Calculated properties

formula & symmetry & system & functional & result & measured \\
\hline
calcium metatantalate & P2_1/c & - & DFT-PBE & theoretical density 7.03 g/cm3; atomization energy per atom 7.07 eV atom⁻¹ & - \\
orthorhombic TiNiSi & Pnma & - & r2SCANh & heat of formation -0.90 eV atom⁻¹ & - \\
ThCo2Ni3 & Cmmm & - & DFT-r2SCAN & heat of formation -0.24 eV atom⁻¹ & - \\
LiRuO2F2 & I4_1md & transition: Néel & r2SCAN linear response, Monte Carlo & Néel point calculated by the linear-response method 783 K & - \\
NaBeP & P4/nmm & - & DFT-r2SCAN & optical dielectric constant calculated with r2SCAN 6.65 & - \\
Lu2MnSe4 & Fd-3m & - & DFT-PBE & magnetic moment 0.00 μB per atom & - \\
Li5Be2Cd3P5 & C2 & - & DFT-r2SCAN & theoretical density 3.72 g/cm3; energy above the convex hull of competing phases 58 meV atom⁻¹; atomization energy per atom 2.93 eV atom⁻¹ & - \\
Ni3Be5Si & P3m1 & - & DFT-PBE & theoretical density 4.98 g/cm3; energy above the convex hull of competing phases 50 meV atom⁻¹; atomization energy per atom 4.50 eV atom⁻¹; total DOS at the Fermi energy 0.35 per eV per atom & - \\
YPb & I4_1/amd & - & DFT-r2SCAN & mean atomic volume 29.1 Å^3/atom & - \\
magnesium dichromate & Pm & - & DFT-PBE & theoretical Eg^dir 2.59 eV & - \\
LuCo4Ge7 & P-43m & - & DFT-r2SCAN & heat of formation -0.09 eV atom⁻¹ & - \\
chalcopyrite copper aluminum diselenide & I-42d & - & r2SCANh & theoretical Eg^dir 2.24 eV; theoretical density 4.78 g/cm3; energy above the convex hull of competing phases -63 meV atom⁻¹ & band gap 2.67 eV (chalcopyrite, 298 K), density 4.7 g/cm³ (chalcopyrite) \\
Ba2TiSi2O8 & P4bm & - & DFT-r2SCAN & mean atomic volume 14.7 Å^3/atom & volume 14.57 Å³/atom (diffraction) \\
ThHfTa2C4 & P6_3/mmc & no spin & DFT-r2SCAN & theoretical energy gap 0.00 eV & - \\
iron(III) oxide & P-1 & - & DFT-r2SCAN & heat of formation -1.62 eV atom⁻¹ & Fe2O3 (α, R-3c): formation enthalpy -1.708 eV/atom (298 K) \\
Pb4SeBr6 & Imm2 & - & r2SCAN+rVV10 & heat of formation -0.96 eV atom⁻¹ & - \\